Formula & Symmetry & Case & Method & Remark & Highest Γ-point phonon frequency [cm^-1] & observed \\
\hline
NaCuS & P4/nmm & +1% biaxial strain in the (001) plane & DFT (PBEsol) & without LO-TO splitting & 267 & - \\
lutetium oxide iodide & P4/nmm, tetragonal & - & PBE+D3(BJ) & without LO-TO splitting & 535 & - \\
ZrVN$_2$ & P$\bar{6}$m2, hexagonal & - & PET-OMat-S (machine-learned potential) & without LO-TO splitting & 665 & - \\
CrF2 & P21/c & +2.4% biaxial strain in the (100) plane & CHGNet 0.3.0+D3(BJ) (machine-learned potential) & without LO-TO splitting & 402 & - \\
MgZnSn$_2$O$_6$ & R3, rhombohedral & - & DFT (PBEsol) & without LO-TO splitting & 611 & - \\
ordered Sn$_{0.25}$Si$_{0.75}$ & Fmm2, orthorhombic & [100], [001] shear strain component = +1.8% & DFT (LDA) & without LO-TO splitting & 486 & - \\
antifluorite Rb2S & Fm-3m & - & DFT (PBEsol) & without LO-TO splitting & 146 & - \\
trigonal barium silicide & P$\bar{3}$m1, trigonal & -1.5% equibiaxial strain in (0001) & PET-MAD-S 1.6 (machine-learned potential) & without LO-TO splitting & 435 & BaSi2 (orthorhombic, Pnma): highest zone-centre phonon = 486 cm⁻¹ (film, Raman microscopy) \\
IrCo2Ni & P4/mmm & at 12 GPa & MACE-MPA-0 (machine-learned potential) & without LO-TO splitting & 256 & - \\
TiZrVSi$_6$ & P2, monoclinic & - & PET-OMat-S (machine-learned potential) & without LO-TO splitting & 395 & - \\
Ca$_2$ZrRuO$_6$ & P4/mmm, tetragonal & - & SevenNet-0 (machine-learned potential) & not the ground state; without LO-TO splitting & 741 & - \\
PtCo$_2$Si$_3$ & P4/mmm, tetragonal & - & PET-OMat-S (machine-learned potential) & without LO-TO splitting & 331 & - \\
AgIn & C2/m, monoclinic & biaxially strained by -3.6% in the (001) plane, cell otherwise fixed & DFT (r2SCAN) & without LO-TO splitting & 176 & - \\
sinoite (disilicon dinitride oxide) & - & +2% equibiaxial strain in (001) & MACE-MPA-0 (machine-learned potential) & without LO-TO splitting & 989 & - \\
zinc telluride & F$\bar{4}$3m, cubic & - & DFT (r2SCAN) & without LO-TO splitting & 176 & highest zone-centre phonon = 177 cm⁻¹ (zinc blende, single crystal, 300 K, off-resonance Raman) \\
ZnSc$_2$O$_4$ & Fd$\bar{3}$m, cubic & - & MACE-MPA-0 (machine-learned potential) & without LO-TO splitting & 603 & - \\